GFN1-xTB (tight binding) gives AlB7N8 (Pmm2) (at 2 GPa) a cell volume per atom of 9 Å³ per atom.
rev-vdW-DF2 predicts that PbSnO2 (P4mm) (+3.6% biaxial strain in the (001) plane) has a strain energy E_s of 18.54 meV/atom and a direction-averaged in-plane stress σ_ip (positive for tension) of 4.237 GPa.
LDA gives FeCoNiAl (P4mm) a magnetic moment per atom of 1.1 μ_B/atom.
r2SCAN+rVV10 gives SnSSe (P-3m1) (+1% biaxial strain in the (0001) plane) a directionally averaged hole effective mass (harmonic mean) of 0.626 m0.
PBE+U predicts that an isolated sheet of MnBiSbTe4 (+2.4% biaxial strain in its plane) has an ionization energy of 4.9 eV.
PBEsol predicts that NaCaP (P-62m) has an electron effective mass m* of 0.26 m0.
SevenNet-l3i5 (machine-learned potential) predicts that a sheet of In3Ga5Se8 (+1% biaxial strain in its plane) has a strain energy E_s of 1.544 meV/atom and an average in-plane stress σ_2D (+ tensile, − compressive) of 0.729 N/m.
LDA predicts that W3MoS4Te4 (Pm) has a cell volume per atom of 21 Å³ per atom.
LDA gives GaAlP2 (P3m1) a bulk modulus of 91 GPa.
PBEsol gives SiO2 (Ima2) (-1% biaxial strain in the (001) plane) a cell volume per atom of 18 Å³ per atom. Experimentally, unstrained SiO2 (P3121) has a volume of 12.56 Å³/atom (diffraction).
r²SCAN gives YHf2Zr (Pmm2) (+3.6% uniaxial strain along [001]) a density of states within about 0.2 eV of the Fermi energy of 0.831 states/eV per atom, a Fermi velocity averaged over the Fermi surface of 2.924 10⁵ m/s, a strain energy E_s of 10.80 meV/atom and a uniaxial tensile stress (negative in compression) of 3.763 GPa.
HSE06@PBE predicts that RbAgGeF6 (P3m1) has a theoretical energy band gap of 5.0 eV.